PBEsol gives Ti3V2CN4 (R3m, No. 160) (at 12 GPa) a volume of 8.7 Å3/atom. PET-OMAD-S (machine-learned potential) gives Mg2CdWTe6 (Pmmn, No. 59) a volume of 31.7 Å3/atom. SevenNet-l3i5 (machine-learned potential) gives NbHfCSn (R3m, No. 160) (at 1 GPa) a volume of 19.5 Å3/atom. PBE gives Cs2MnNiI6 (P-3m1) a volume of 40.9 Å3/atom. MACE-MPA-0 (machine-learned potential) predicts that InGa2AlO6 (R3, No. 146) (+1.5% uniaxial strain along [1-100]) has a volume of 10.5 Å3/atom. rVV10 predicts that lonsdaleite (C) has a volume of 5.8 Å3/atom. Experimentally, it has a volume of 5.56 Å³/atom (diffraction). PET-OMat-S (machine-learned potential) predicts that TaAl5 (R-3c, No. 167) has a volume of 16.4 Å3/atom. GFN1-xTB (tight binding) predicts that InGaP2 (P3m1, No. 156) (-3% biaxial strain in the (0001) plane) has a volume of 23.1 Å3/atom. MACE-MPA-0 (machine-learned potential) predicts that SnTe2 (Fd-3m) has a volume of 33.9 Å3/atom. PBE gives CsRbLi4Cl6 (C2/m, No. 12) (+1% biaxial strain in the (001) plane) a volume of 24.9 Å3/atom. PET-OMAD-S (machine-learned potential) gives NiAs-type MoN (P63/mmc, No. 194) (+0.75% biaxial strain in the (11-20) plane) a volume of 9.9 Å3/atom. In the lab, unstrained MoN (P63mc) shows a volume of 10.01 Å³/atom (diffraction). PBEsol gives B2 CsI (-3.6% biaxial strain in the (110) plane) a volume of 43.4 Å3/atom. When unstrained CsI (Pm-3m) is measured, the volume is 47.62 Å³/atom (diffraction). SevenNet-0 (machine-learned potential) predicts that HfZr2Nb2O10 (R-3m, No. 166) (-1% biaxial strain in the (0001) plane) has a volume of 10.9 Å3/atom. PBE predicts that Ag9InSn2 (P-6m2, No. 187) has a volume of 19.9 Å3/atom. PW91 gives B2 NiSi (Pm-3m) a volume of 11.5 Å3/atom. As measured, NiSi (Pnma) has a volume of 12.10 Å³/atom (diffraction). LDA gives TaMoS4 (P-6m2, No. 187) a volume of 17.4 Å3/atom.